* lithium hydride (space group Fm-3m): r2SCANh frequency of the q = 0 transverse optical mode 607 1/cm [expt.: zone-centre TO phonon = 584 cm⁻¹ (table mostly at 300 K)]
* bytízite (Cu3SbSe3): HSEsol volume per atom 20.2 Å³/atom [expt.: volume = 20.70 Å³/atom (diffraction)]
* sodium chloride: PBE+D3 longitudinal elastic wave velocity 4.73 km/s, transverse sound velocity 2.73 km/s, Debye temperature TD 320 K [expt.: longitudinal speed of sound = 4.5 km/s (halite, isotropic polycrystal average), transverse speed of sound = 2.603 km/s (rock salt, 295 K, Hill average of measured single-crystal constants, ultrasonic pulse), Debye temperature = 281 K (rock salt)]
* Tl2SnS3 (space group C2/m): r2SCAN+D3 volume per atom 27.3 Å³/atom [expt.: volume = 27.15 Å³/atom (diffraction)]
* Na (space group Im-3m): r2SCAN+rVV10 longitudinal elastic wave velocity 3.40 km/s, transverse sound velocity 1.70 km/s, Debye temperature TD 158 K [expt.: longitudinal speed of sound = 3310 m/s, or 3.31 km/s (293 K), transverse speed of sound = 1.7 km/s (293 K), Debye temperature = 160 K (approximate value)]
* ilmenite FeTiO3 (space group R-3): r2SCAN+D3 polycrystalline shear modulus G 74.1 GPa, E (polycrystalline average) 199 GPa, ν_iso 0.339, elastic constant C11 347 GPa, elastic constant C12 166 GPa, elastic constant C13 146 GPa
* SmPd2Al3 (space group P6/mmm): LAK a-axis lattice constant 5.451 Å, unit-cell parameter c 4.282 Å [expt.: a = 5.413, c = 4.2 Å (diffraction)]
* PrFe4P12 (space group Im-3): revTPSS elastic constant C33 350 GPa, elastic constant C44 117 GPa, elastic constant C66 117 GPa